Calculated properties

* 4H-germanium (0001) (P6_3/mmc), slab thickness 6.7 Å, H-passivated: PBE ionization energy 4.67 eV
* rhombohedral Bi2SeTe2 (R-3m), neutral Te vacancy defect (VTe), supercell size: 35 atoms: HSE06 computed widest gap near the Fermi level 0.744 eV, computed gap between filled and empty levels 0.744 eV; vs experimental value: Bi2SeTe2 (R-3m): band gap = 0.3 eV (n-type)
* trigonal Ga2PSb (11-20) (P3m1), 8.3 Å thick film: PBE surface energy 0.34 J/m2
* orthorhombic C3NbTa2 (001) (Immm), 9.4 Å thick film: PBEsol work function 4.11 eV
* rhombohedral In2SeTe (R3m), two-dimensional structure, 3-layer slab: PBE+D3(BJ) cleavage energy 0.32 J/m2
* tetragonal BiCe2O2 (I4/mmm): PBEsol energy of formation -2.62 eV/atom
* tetragonal Pb2Se3Sn (I4/mmm): r2SCAN volume 28.8 Å³/atom
* monoclinic Hf2SSe3 (Pm), two-dimensional structure, 1-layer-thick film: r2SCAN+D3(BJ) cleavage energy 0.33 J/m2
* trigonal AgP2S6Sc (P-31c), two-dimensional structure, 1-layer-thick film: r2SCAN+D3(BJ) ionization energy 6.36 eV
* monoclinic Bi2Ge2Te5 (Cm): PET-OMAD-S (machine-learned potential) volume 31.3 Å³/atom
* In2GaTe3 (P-3m1): PBE+D2 density of states within about 0.4 eV of the Fermi level 0.401 states/eV per atom
* tetragonal IrO2 (iridium(IV) oxide) (P4_2/mnm), N substitutional on O (NO), 1 out of 16: SevenNet-0 (machine-learned potential) substitution energy 2.99 eV
* tetragonal Pt2Si (diplatinum silicide) (I4/mmm), (101) face, 13.1 Å thick film: PBEsol density of states within about 0.2 eV of the Fermi level 0.268 states/eV per atom
* HfTiSi4 (P2/c), (001) surface, 8.4 Å film: PBEsol density of states within about 0.2 eV of the Fermi level 0.541 states/eV per atom
* α-quartz SiO2 (P3221), (0001) surface, 9.1 Å film: PBEsol surface energy 2.38 J/m2; vs experimental value: SiO2 (quartz, P3121): mean surface energy = 0.78 J/m² (powder)
* monoclinic Al3CuTi2 (Cm): EAM (force field) lowest optical phonon at the zone centre (negative if imaginary) 116.3 cm⁻¹
* bct Sn (I4/mmm), (101) surface, 11.0 Å film: PBE computed band gap 0.00 eV; vs experimental value: bulk Sn (α): band gap = 0.0 eV (0 K, direct)
* In3Y, film with its surfaces parallel to the (111) planes, around 11 Å in thickness: PBEsol work function 4.01 eV
* monoclinic Lu2NbO8Ta (P2): PBE bulk modulus 94 GPa
* trigonal Hf3Se7TaTe (P3m1), neutral Se vacancy defect (VSe) (site 1 of 7), supercell size: 36 atoms: rev-vdW-DF2 density of states within about 0.4 eV of the Fermi level 0.399 states/eV per atom
* W2MoGe2Si4 (Fmm2): PET-OMAD-S (machine-learned potential) bulk modulus 202 GPa
* monoclinic Bi2Ni3Sn2 (001) (C2/m), 5.2 Å thick film: r2SCAN surface energy 0.24 J/m2
* beta1-AlCu3: LDA density of states within about 0.4 eV of the Fermi level 0.294 states/eV per atom
* orthorhombic copper germanium selenide (010), 17.8 Å thick film: PBEsol computed band gap 0.00 eV; vs experimental value: bulk Cu2GeSe3 (Imm2): band gap = 0.78 eV